Simulation summary

compound	space group	system	experiment	method	remark	maximum zone-center phonon frequency (no LO-TO splitting) [cm^-1]
ilmenite NaSbO$_{3}$	#148	-	-	PBE	without LO-TO splitting	621
rocksalt AgCl	#225	-	highest zone-centre phonon 119 cm⁻¹ (25 K, far-infrared reflection)	PET-OMat-S (machine-learned potential)	without LO-TO splitting	95
HfZrO4	P-4m2	-	-	vdW-DF-cx	without LO-TO splitting	658
SnBi	#119	+1.2% biaxial strain in the (100) plane	-	PBE	without LO-TO splitting	83